Computed values

Task: estimate the DFT (r2SCAN) result for Rh2MgK2O6 (No. 148).
Answer: volume per atom 13.5 Å3/atom

Task: estimate the r2SCAN+U result for CoTiTeO6 (P-31c).
Answer: volume per atom 11.1 Å3/atom

Task: estimate the DFT (r2SCAN) result for HfAs2O7 (No. 14).
Answer: volume per atom 15.6 Å3/atom

Q: What does r2SCAN+rVV10 give for Cs2S (No. 194)?
A: The volume per atom is 36.9 Å3/atom.
In experiments on Cs2S (Pnma), the volume is 39.93 Å³/atom (diffraction).

Q: What does r2SCAN+rVV10 give for C9H10N2S2 (No. 2)?
A: The volume per atom is 10.6 Å3/atom.
As measured, it has a volume of 11.34 Å³/atom (295 K, diffraction).

Q: What does DFT (r2SCAN) give for Ba6Sr5Ca (Immm)?
A: The volume per atom is 60.6 Å3/atom.

Q: What does r2SCAN+rVV10 give for KFr5H6 (No. 12)?
A: The volume per atom is 31.0 Å3/atom.

Q: What does DFT (r2SCAN) give for Nb2Ta4C3P3 (No. 15)?
A: The volume per atom is 13.5 Å3/atom.

Task: estimate the r2SCAN+U+rVV10 result for Fe2SrCsBr8 (No. 2).
Answer: volume per atom 36.5 Å3/atom

Q: What does DFT (r2SCAN) give for V2H (No. 141)?
A: The volume per atom is 9.5 Å3/atom.

Q: What does r2SCAN+rVV10 give for C15H10CdO6 (P2/c)?
A: The volume per atom is 9.6 Å3/atom.

Task: estimate the r2SCAN+rVV10 result for C9H12ClN (No. 2).
Answer: volume per atom 9.5 Å3/atom
In experiments on it, the volume is 9.92 Å³/atom (173 K, diffraction).

Q: What does DFT (r2SCAN) give for MgPd7Au4 (P-1)?
A: The volume per atom is 15.8 Å3/atom.

Q: What does r2SCAN+U+rVV10 give for Np2VCl8 (C2/m)?
A: The volume per atom is 25.2 Å3/atom.

Task: estimate the DFT (r2SCAN) result for Ca4Ga2N (I41/amd).
Answer: volume per atom 23.0 Å3/atom

Task: estimate the DFT (r2SCAN) result for Ga4BaSb2O12 (No. 87).
Answer: volume per atom 12.1 Å3/atom